First-principles data

PBE+D3(BJ) gives a 2D form of Bi1 Sb1 Se3 (space group R3m, No. 160) (3 layers) (remark: doubtful) an EA of 5.09 eV. DFT (PBEsol) predicts that a neutral Ru vacancy (site 4 of 4) in MoRu7 (space group Cmm2) (32-atom cell) has an average outward breathing displacement of the defect's nearest neighbours of -0.010 Å and a maximum displacement of a host atom from its unrelaxed position of 0.042 Å. PBEsol+D3 predicts that a 2D form of ordered BiSbSe1.5Te1.5 (space group Pm, No. 6) (2 layers) (remark: doubtful) has a valence band maximum below the vacuum level of 5.58 eV. AM05 predicts that the (11-20) surface of HfMoN2 (space group P-6m2) (7.2 Å film) (remark: doubtful) has a N(E) within ~0.2 eV of EF of 0.332 states/eV per atom. DFT-LDA predicts that tin incorporated on the aluminum sublattice in ordered Ga0.5Al0.5As0.5Sb0.5 (space group P3m1, No. 156) (1 in 9) (remark: doubtful: it includes the strain energy of another functional's geometry) has an energy of substitution of 0.99 eV. DFT (PBEsol) predicts that In3 Ni2(0001) (space group P-3m1, No. 164) (15.8 Å film) has a surface energy per unit area of 1.23 J m-2. DFT (PBE) gives the (10-10) surface of wurtzite GaP (space group P63mc) (13.5 Å film) an EA of 3.86 eV. In the lab, GaP (zincblende, F-43m) shows an electron affinity of 3.8 eV (298 K). PET-MAD-S 1.6 (machine-learned potential) predicts that Ag2 Li7 N3 (space group R-3m, No. 166) has a single-crystal elastic constant C44 of 23.42 GPa. DFT (PBEsol) gives Si (space group C2/m) a volume of 20.9 Å3/atom. When Si (Fd-3m) is measured, the volume is 20.02 Å³/atom (298 K, diffraction). DFT (PBE) predicts that Al2 Ni1 (space group P21/m, No. 11) has a calculated energy band gap of 0.00 eV. DFT (PBE) gives a neutral lanthanum monovacancy in orthorhombic LaTaO4 (24-atom cell, from the pure elements) (remark: doubtful: it includes the strain energy of another functional's geometry) an energy of formation of 11.87 eV. DFT (PBE) gives LaTiTaO6 (space group P312) a cell length a of 5.254 Å, a cell parameter along the c axis of 5.202 Å, a density of 6.193 g/cm³, a mean nearest-neighbor separation of 2.036 Å and a minimum atomic pair distance r_min of 1.980 Å. DFT (PBEsol) gives Mn substituting for Cu in Cu2O (space group Pn-3m) (1 in 16) a cell length a of 4.237 Å, an average distance from the impurity site to the 2 nearest atoms of 1.873 Å and a relative change in volume per atom of 0.863 %. PET-OMat-S (machine-learned potential) gives Zr3C2 (space group R3m) a single-crystal elastic constant C44 of 44.01 GPa and a Hill-averaged Poisson ratio of 0.277. r2SCAN meta-GGA predicts that a neutral antimony monovacancy (next to 2 Ga and 2 In) in ordered In0.25Ga0.75Sb0.75As0.25 (space group Amm2, No. 38) (32-atom cell, from the pure elements) has an energy of formation of 1.68 eV. DFT (PBEsol) gives the (110) surface of chalcopyrite CuGaSe2 (space group I-42d) (5.9 Å film) a surface energy per unit area of 0.40 J m-2. rev-vdW-DF2 gives a 2D form of CdI2-type FeBr2 (4 layers) a WF of 5.42 eV. DFT (PBEsol) predicts that a film, in (11-20) orientation, of In1 Li1 S2 (about 8 Å thick (on the ordered crystal's own axes), with Te for the outermost S) has a valence band maximum below the vacuum level of 5.84 eV. DFT (PBEsol) gives ordered HgSe0.5Te0.5(110) (space group Pmc21, No. 26) (7.7 Å film) a calculated energy band gap of 0.59 eV. DFT (PBEsol) gives oxygen incorporated on the phosphorus sublattice in ordered Ga0.5Al0.5P0.5Sb0.5 (space group R3m, No. 160) (1 in 7) an energy of substitution of -1.01 eV. DFT (PBEsol) predicts that a sheet of HAlS2 has a vertical height h between the lowest and highest atoms of 5.932 Å, a cell length a of 3.444 Å, a cell length b of 4.834 Å and a nearest-neighbor distance averaged over S atoms of 1.888 Å. RPBE predicts that a sheet of GaGeTe has a valence band maximum below the vacuum level of 4.93 eV. r2SCAN meta-GGA gives a neutral tellurium-on-lead antisite in rocksalt PbTe (32-atom cell, Te-rich) (remark: doubtful) an energy of formation of 1.10 eV. r2SCAN meta-GGA gives CdSnP2 chalcopyrite a cell length a of 5.933 Å, a cell parameter along the c axis of 11.60 Å, a density of 4.769 g/cm³, a mean nearest-neighbor separation of 2.536 Å and a mean bond length at the P site for 4-fold coordination of 2.550 Å. As measured, CdSnP2 (I-42d) has a = 5.9, c = 11.513 Å (X-ray diffraction) and a density of 4.86 g/cm³ (chalcopyrite, from lattice constants). DFT (PBEsol) gives hafnium incorporated on the niobium sublattice in Nb1 Si6 Ta2 (space group C222, No. 21) (1 in 4) a N(E) within ~0.4 eV of EF of 0.304 states/eV per atom. PBE+D3(BJ) predicts that Ge1 N4 Si2(010) (space group P21/m, No. 11) (5.9 Å film) has a valence band maximum below the vacuum level of 6.11 eV. DFT (PBE) predicts that hcp Zn (space group P63/mmc) has a cell length a of 2.655 Å, a cell parameter along the c axis of 4.910 Å, a density of 7.247 g/cm³, a mean nearest-neighbor separation of 2.655 Å and a minimum atomic pair distance r_min of 2.655 Å. Measurements on it find a = 2.664, c = 4.946 Å (hexagonal) and a density of 7.13 g/cm³ (distorted hcp). SevenNet-0 (machine-learned potential) predicts that Pd2GeSi (space group Pmn21) has a lowest Γ-point phonon frequency excluding acoustic modes (imaginary reported as negative) of 62.25 cm⁻¹. DFT (PBEsol) gives O substituting for N in zinc-blende MnN (space group F-43m) (1 in 16) an energy of substitution of -0.78 eV. WC predicts that hcp Ru has a N(E) within ~0.2 eV of EF of 0.829 states/eV per atom and a mean Fermi speed of 6.354 10⁵ m/s. DFT-LDA predicts that ordered Cd0.4Zn0.6Te (space group I-4m2, No. 119) has a single-crystal elastic constant C13 of 44.03 GPa, a single-crystal elastic constant C33 of 67.47 GPa and a single-crystal elastic constant C44 of 23.86 GPa. r2SCAN meta-GGA predicts that wolframite-type InTaO4(001) (10.3 Å film) has a valence band maximum below the vacuum level of 7.02 eV.